(112̄0)-oriented rhombohedral Sc₂SbS surface in R3m, #160, 3.7 Å thick layer / HSEsol / calculated energy gap 0.00 eV
(101̄0)-oriented hexagonal Au₂Nb surface in P6/mmm, #191, 4.0 Å thick layer / HSEsol+SOC / density of states within about 0.2 eV of the Fermi energy 1.068 states/eV per atom
hexagonal AgLi₄Lu in P6/mmm, #191 / DFT (PBEsol) / formation energy per atom 0.01 eV/atom
orthorhombic GaIn₃Se₃S in Pmc2₁, #26, two-dimensional structure, 1L / HISS (remark: doubtful) / electron affinity (EA) 4.06 eV
monoclinic ZrHf₃O₈ in Pm, #6, P substitutional on O (P_O) (site 2 of 8), substituted fraction x = 1/16 / HSE06 hybrid DFT (remark: doubtful) / calculated widest band gap in the vicinity of the Fermi level 1.513 eV
(100)-oriented tetragonal Sc₅Se₄S surface in I4/m, #87, 8.5 Å thick layer / r2SCAN+SOC / density of states within about 0.2 eV of the Fermi energy 0.652 states/eV per atom
(100)-oriented tetragonal Sn₂In₂Ag surface in I4mm, #107, 13.0 Å thick layer / DFT (PBEsol) (remark: doubtful: the cell, or its vacuum, may be too small for this result) / surface formation energy 0.53 J m⁻²
AuCaSb, thin (101̄0)-oriented layer, about 8 Å thick, with mercury in place of the outermost gold / DFT (PBEsol) / density of states within about 0.2 eV of the Fermi energy 0.591 states/eV per atom
trigonal TiHf₃S₄Se₄ in P3̄m1, #164, Br substitutional on S (Br_S) (site 2 of 2), substituted fraction x = 1/12 / rVV10 / ΔE_sub 0.28 eV
CaFeNiAs2 in I-4m2, (100) surface, 4.0 Å film / PBEsol+SOC (remark: not the ground state) / net magnetization 0.45 μB/atom
tetragonal CuCs₂BrCl₆ in I4/mmm, #139, I substitutional on Br (I_Br), substituted fraction x = 1/4 / HSE06 hybrid DFT (remark: doubtful) / calculated HOMO-LUMO gap 0.929 eV
(110)-oriented tetragonal AgBSe₂ surface in I4̄2d, #122, 4.0 Å thick layer / TM / calculated energy gap 2.26 eV
(101̄0)-oriented hexagonal PtScY surface in P6̄2m, #189, 12.2 Å thick layer / PET-OMAD-S (machine-learned potential) / surface formation energy 1.22 J m⁻²
(101̄0)-oriented rhombohedral Mo₇Ta surface in R3̄m, #166, 5.1 Å thick layer / DFT (PBEsol) / surface formation energy 3.29 J m⁻²
AuNaI4O12 in P1, substitutional Ti on the I site (site 2 of 4), 1 out of 8 / r2SCAN+D3(BJ)-ATM / total spin moment m_s of the cell 1 μ_B / largest atomic spin magnetic moment 0.265 μ_B
orthorhombic HgSe in Cmc2₁, #36 / PBE0 / volume 29.4 Å3/atom [observed: HgSe (F-43m): volume = 28.15 Å³/atom (diffraction)]
(112̄0)-oriented rhombohedral Nb₂TaC₂ surface in R3̄m, #166, 4.7 Å thick layer / HSE06 hybrid DFT / calculated energy gap 0.00 eV
tetragonal BiPd₉Fe₂ in P4/mmm, #123, Au substitutional on Pd (Au_Pd) (site 2 of 4), substituted fraction x = 1/18 / SCAN+rVV10 / density of states within about 0.4 eV of the Fermi energy 0.664 states/eV per atom / near-E_F spin polarization -47.15 % / total spin moment m_s of the cell 18.36 μ_B / largest atomic spin magnetic moment 3.565 μ_B
cubic Rb₃OI in Pm3̄m, #221 / DFT (PBEsol) / calculated widest band gap in the vicinity of the Fermi level 0.561 eV / calculated HOMO-LUMO gap 0.561 eV
trigonal Y₃As₂Bi in P3̄m1, #164, neutral vacant Bi site (Va_Bi), 24-atom simulation cell, with respect to the elemental phases / r2SCAN meta-GGA / defect formation enthalpy ΔH_f 2.58 eV
monoclinic Sb₄SeTe₅ in P2/m, #10, two-dimensional structure, 2 layers thick / r2SCAN+rVV10 / calculated energy gap 0.55 eV
(110)-oriented tetragonal AgNiSc₂ surface in P4/mmm, #123, 4.5 Å thick layer / r2SCAN meta-GGA / density of states within about 0.2 eV of the Fermi energy 0.933 states/eV per atom
3R-InAgO₂ / HSE06 hybrid DFT / calculated widest band gap in the vicinity of the Fermi level 1.624 eV / calculated HOMO-LUMO gap 1.624 eV [observed: optical gap = 1.9 eV (optical onset)]
orthorhombic BiAg₁₄Au in Amm2, #38, neutral vacant Ag site (Va_Ag) (site 3 of 7), 32-atom simulation cell, with respect to the elemental phases / DFT-LDA (remark: doubtful: it includes the strain energy of another functional's geometry) / defect formation enthalpy ΔH_f 1.28 eV